Calculated properties

ZB gallium monoarsenide
functional: PBEsol
remark: without LO-TO splitting
top optical phonon: 263 cm⁻¹
experimental value: highest zone-centre phonon = 269 cm⁻¹ (far-infrared ellipsometry)